Simulation summary

Within r2SCAN meta-GGA, a neutral vacancy on the O sublattice in OsTlO3 (R-3) (40-atom simulation cell) is found to have an average outward displacement of the defect's nearest neighbors of -0.264 Å and a maximum change in position of a host atom of 0.521 Å.

Within vdW-DF3-opt2, Ba3Rh4Sn4 (I-42m) is found to have a mean density of states in a window of roughly ±0.4 eV centred on EF of 0.562 states/eV per atom.

The (101) face of Rb4SSe (P4/mmm) (slab thickness = 18.0 Å) was studied in r2SCAN+D3(BJ), where its calculated bandgap equals 2.24 eV.

Sr6AsPSb2 (Pmm2) was studied in HSE06 hybrid DFT, where its formation enthalpy equals -1.19 eV per atom.

Measurements on bulk P0.5As0.5 (alloy, Cmce) find a band gap of 0.26 eV (absorption edge from polarised infrared reflection). Within HSE06+D3(BJ), a 2D slab of AsP (P3m1) (2 layers thick) is found to have a calculated smallest valence-to-conduction band gap at the same k-point of 2.297 eV.

The (110) face of K5AuI4 (I4/mmm) (slab thickness = 13.9 Å) was studied in HSE06 hybrid DFT, where its E_vac − E_CBM equals 1.80 eV.

SrFeO6I (P312) was studied in HSE06 hybrid DFT (remark: not the ground state), where its cell parameter a equals 5.192 Å, its length of lattice vector c equals 5.361 Å, its density equals 4.860 g/cm3, its average nearest-neighbor distance equals 1.963 Å and its shortest interatomic distance d_min equals 1.873 Å.

Within r2SCAN meta-GGA, Ca6ZnAl (I4/mmm) is found to have a formation enthalpy of -0.12 eV per atom.

Within MACE-MPA-0 (machine-learned potential), the (10-10) face of CoMoAs2 (P63/mmc) (slab thickness = 11.8 Å) is found to have an E_surf of 1.33 J/m^2.

A neutral P vacancy (5-fold site) in Sc2Ru12P7 (P-6) (42-atom cell) was studied in HSE06 hybrid DFT, where its mean density of states in a window of roughly ±0.4 eV centred on EF equals 0.394 states/eV per atom.

Within DFT (PBEsol), Pt2CuZn (R-3m) is found to have a mean density of states in a window of roughly ±0.2 eV centred on EF of 0.473 states/eV per atom, a ⟨vF⟩ of 7.092 10⁵ m/s, a shear modulus (VRH average) of 71.57 GPa, a Hill Young's modulus EH of 193.1 GPa, a second-order elastic constant C11 of 322.7 GPa and a second-order elastic constant C12 of 144.3 GPa.

Within r2SCAN meta-GGA, the (110) face of Nb2CrRu (P4/mmm) (slab thickness = 6.6 Å) is found to have an E_surf of 2.56 J/m^2.

Within vdW-DF2, a neutral native Ge interstitial in PdNi7Ge2Si6 (Pm) (32-atom simulation cell) is found to have a mean density of states in a window of roughly ±0.4 eV centred on EF of 0.327 states/eV per atom.

Within mBJ, BaAgAuSnSe4 (C2) is found to have a calculated bandgap of 1.02 eV.

Within r2SCAN meta-GGA, the (001) surface of LaZnGa3 (P21/m) (5.7 Å film) (remark: doubtful) is found to have a work function of 3.59 eV.

Ta substituting for Zr in Rb2Ag2ZrS2Se2 (C2) (1 of 4 replaced) was studied in r2SCAN-L (remark: doubtful: it includes the strain energy of another functional's geometry), where its energy of substitution equals 2.71 eV.

Hg substituting for Ga in MgGa2SnAs4 (I-42m) (1 of 10 replaced) was studied in PET-OMAD-S+D3(BJ) (machine-learned potential), where its energy of substitution equals 1.13 eV.

Ti10AlGa (C2/m) was studied in PET-OMat-S (machine-learned potential), where its shear modulus (VRH average) equals 36.91 GPa, its Hill Young's modulus EH equals 99.09 GPa, its maximum phonon frequency at Γ (simulation cell) equals 289.4 cm⁻¹, its mixing energy relative to Ti5Al and Ti5Ga in the Cmmm structure equals 0.562 meV atom⁻¹, its Poisson's ratio (Hill) equals 0.342 and its longitudinal sound speed in the polycrystalline material equals 5.710 km s⁻¹.

Zr3Pt2NiAl3 (P-62m) was studied in DFT (PBEsol), where its formation enthalpy equals -0.93 eV per atom.

Pb substituting for Mg in CaMgP (I4/mmm) (1 in 10) was studied in DFT (PBEsol), where its energy of substitution equals 1.23 eV.

Within LDA+U, Ni substituting for Li in Li3NbO4 (I-43m) (1 in 12) is found to have a total magnetization of the cell of 1 Bohr magnetons and a highest spin magnetic moment among all atomic sites of 0.987 Bohr magnetons.

In substituting for Mg in MgCd3Po4 (I-42m) (1 of 4 replaced) was studied in DFT (PBEsol) (remark: doubtful: it includes the strain energy of another functional's geometry), where its energy of substitution equals 0.94 eV.

Within HSE06 hybrid DFT, the (110) surface of GaAlBi2 (I-42d) (6.7 Å film) is found to have an E_vac − E_CBM of 4.20 eV.

Nb substituting for Zr in ZrNi4P2 (P42/mnm) (1 in 4) was studied in DFT (PBEsol) (remark: doubtful: the average over energy may be far from the value at the Fermi level itself, and can even change the other way), where its mean density of states in a window of roughly ±0.4 eV centred on EF equals 0.699 states/eV per atom.